Simulation summary

MS0 run on (100) ScIn2AlN4 surface (I-4, tetragonal), 4.8 Å film finished: electron affinity = 3.6 eV
DFT-r2SCAN run on (100) Cd5SSe4 surface (I-4m2, tetragonal), 8.5 Å film finished: electron affinity = 4.2 eV
DFT-HSE06 run on MgLa2RhO6 (P21/c), (010) surface, 5.6 Å film (remark: doubtful: this k-mesh is coarse for a metal) finished: electron affinity = 4.3 eV
MS1 run on Ba3RuN3 (P63/m), (0001) surface, 10.9 Å film finished: electron affinity = 2.2 eV
PBEsol+D3(BJ) run on LiBr, (11-20) film, about 8 Å thick, with I for the outermost Br finished: electron affinity = 2.2 eV
r²SCAN+D4 run on Bi2Sb2S3Te3 (P2/m, monoclinic), free-standing 2D crystal, 2 layers finished: electron affinity = 4.8 eV
DFT-PBEsol run on (100) cadmium metagermanate perovskite surface (Pnma, orthorhombic), 10.6 Å film finished: electron affinity = 5.0 eV
DFT (LDA) run on Nb3TeCl7, neutral Cl vacancy (site 3 of 3) in a sheet, 33-atom cell (remark: doubtful) finished: electron affinity = 5.0 eV
rVV10 run on CoAlCl6 (C2), sheet, 1 layer finished: electron affinity = 5.7 eV
HSE12s run on Hg3Zn2Te5 (Imm2), (100) surface, 8.9 Å film finished: electron affinity = 3.8 eV
DFT-r2SCAN run on (100) CsLiCdTe2 surface (I-4m2, tetragonal), 11.5 Å film finished: electron affinity = 2.8 eV
vdW-DF3-opt1 run on YScAl2N4 (R3m), (11-20) surface, 6.2 Å film finished: electron affinity = 2.6 eV
LAK run on bismuth selenide iodide (P21/m, monoclinic), free-standing 2D crystal, 1 layer finished: electron affinity = 4.2 eV; vs experiment: BiSeI (Pnma): electron affinity 4.1 eV (film, UPS ionisation energy minus the measured optical gap)
DFT-PBEsol run on Sn2S3Se, Bi substituting for Se in a sheet, 1 in 6 (remark: doubtful) finished: electron affinity = 5.7 eV
DFT-PBEsol run on BaSe2S (P-421m), (100) surface, 7.1 Å film finished: electron affinity = 3.9 eV
r²SCAN+D3(BJ) run on diarsenic tritelluride, free-standing 2D crystal finished: electron affinity = 4.2 eV
rev-vdW-DF2 run on rhombohedral chromic chloride, free-standing 2D crystal, 1 layer finished: electron affinity = 5.0 eV
DFT-HSE06 run on (100) Sr2TeH2 surface (I4/mmm, tetragonal), 12.3 Å film finished: electron affinity = 1.8 eV
DFT-PBEsol run on CaMnCl4, Al on the Mn site (Al_Mn) in a sheet, 1 in 6 finished: electron affinity = 3.9 eV
DFT-HSE06 run on (100) Ra2MgF6 surface (I4/mmm, tetragonal), 6.1 Å film finished: electron affinity = 1.6 eV
DFT-PBEsol run on Ga3As2Sb (P31m), (10-10) surface, 18.5 Å film finished: electron affinity = 4.2 eV
DFT-PBEsol run on (110) Ga2SnTe surface (I-42d, tetragonal), 10.9 Å film finished: electron affinity = 4.0 eV
DFT-HSE06 run on BaCaAsF, thin (101)-oriented layer, about 8 Å thick (on the ordered crystal's own axes) finished: electron affinity = 1.8 eV
DFT-PBEsol run on (11-20) In3Al2P4Sb surface (R3m, rhombohedral), 4.1 Å film finished: electron affinity = 3.7 eV
SCAN+rVV10 run on MgHgTe2 (Pmn21), (100) surface, 6.9 Å film finished: electron affinity = 3.8 eV
DFT-PBEsol run on (110) SrCaSn surface (F-43m, cubic), 10.9 Å film finished: electron affinity = 2.8 eV
DFT-r2SCAN run on ScSiSe3 (R-3, rhombohedral), free-standing 2D crystal, 2 layers finished: electron affinity = 4.9 eV
DFT-PBEsol run on SnBr2 (P63/m), (10-10) surface, 14.3 Å film finished: electron affinity = 3.7 eV
r²SCAN+rVV10 run on (100) BeGeN2 surface (Pna21, orthorhombic), 12.9 Å film (remark: doubtful: the cell isn't fully relaxed) finished: electron affinity = 4.0 eV
HSEsol run on (11-20) Mg2CdZnO4 surface (P3m1, trigonal), 8.3 Å film finished: electron affinity = 3.6 eV
DFT-HSE06 run on (100) Be2HgZn3S6 surface (C2, monoclinic), 11.1 Å film finished: electron affinity = 3.4 eV
HISS+SOC run on (010) NaSr3Sb2H surface (Immm, orthorhombic), 12.2 Å film finished: electron affinity = 2.2 eV